We ran r2SCAN+rVV10 on a neutral Li interstitial in Li2PbF6 (space group R3) (36-atom cell) and found that its calculated widest gap near the Fermi level is 3.853 eV and its calculated gap between filled and empty levels is 0.570 eV.

When TiSi3O8 (space group P3) is calculated with DFT-HSE06, the calculated widest gap near the Fermi level is 6.253 eV and the calculated gap between filled and empty levels is 6.253 eV.

When a neutral aluminum vacancy (site 1 of 5) in ordered In0.125Al0.875N (space group Cm) (cell size N_atoms = 32) is calculated with revPBE0 (remark: doubtful: the moment doesn't fit the electron count, so bands are partly filled on this k-mesh), the calculated widest gap near the Fermi level is 1.618 eV, the calculated gap between filled and empty levels is 0.000 eV, the net spin moment of the cell is 1.5 μB and the largest spin moment on one atom is 0.543 μB.

We ran RS-DDH on the lanthanum scandium oxide La3ScO6 (space group Cmc2_1) and found that its calculated widest gap near the Fermi level is 6.148 eV and its calculated gap between filled and empty levels is 6.148 eV.

When Zn substituting for As in Ag3AsS4 (space group Pmn21) (1 in 4) is calculated with HLE16, the calculated widest gap near the Fermi level is 1.018 eV and the calculated gap between filled and empty levels is 0.000 eV.

When a neutral P vacancy (site 4 of 6) in In3Ga5P8 (space group Pmm2) (32-atom cell) is calculated with DFT-HSE06, the calculated widest gap near the Fermi level is 0.458 eV and the calculated gap between filled and empty levels is 0.000 eV.

When substitutional selenium on the tungsten site in zinc tungstate (space group P2/c) (substituted fraction x = 1/4) is calculated with DFT-PBEsol, the calculated widest gap near the Fermi level is 1.843 eV and the calculated gap between filled and empty levels is 1.843 eV.

When Er substituting for Ga (next to 4 P) in Ga8P3As3Sb2 (space group Amm2) (1 in 16) is calculated with HSE12, the calculated widest gap near the Fermi level is 1.145 eV, the calculated gap between filled and empty levels is 1.145 eV, the net spin moment of the cell is 3 μB and the largest spin moment on one atom is 3.022 μB.

We ran DFT-HSE06 on S substituting for Cl in Cs2NaFeCl6 (space group I4/mmm) (1 in 18) and found that its calculated widest gap near the Fermi level is 1.230 eV, its calculated gap between filled and empty levels is 1.230 eV, its net spin moment of the cell is 14 μB and its largest spin moment on one atom is 4.196 μB. Experiment gives Cs2NaFeCl6 (Fm-3m) an optical gap of 2.48 eV (at 90 K, by optical absorption, on a single crystal).

When substitutional titanium on the vanadium site in kagome-staircase nickel orthovanadate (substituted fraction x = 1/4) is calculated with HISS, the calculated widest gap near the Fermi level is 2.676 eV, the calculated gap between filled and empty levels is 0.601 eV, the net spin moment of the cell is 11 μB and the largest spin moment on one atom is 1.746 μB. Measurements on undoped Ni3V2O8 (Kagome staircase, Cmce) find a band gap of 2.29 eV (single crystal, 300 K, optical absorption).

We ran DFT-HSE06 on substitutional vanadium on the tungsten site in calcium tungsten oxide (space group I4_1/amd) (substituted fraction x = 1/6) and found that its calculated widest gap near the Fermi level is 4.273 eV, its calculated gap between filled and empty levels is 1.105 eV, its net spin moment of the cell is 1 μB and its largest spin moment on one atom is 0.272 μB.

When substitutional antimony on the vanadium site in α-copper(II) orthovanadate (space group P-1) (substituted fraction x = 1/4) is calculated with r2SCAN+D3(BJ), the calculated widest gap near the Fermi level is 0.830 eV and the calculated gap between filled and empty levels is 0.830 eV. In the lab, undoped Cu3V2O8 (P-1) shows a band gap of 2.18 eV (powder, diffuse reflectance).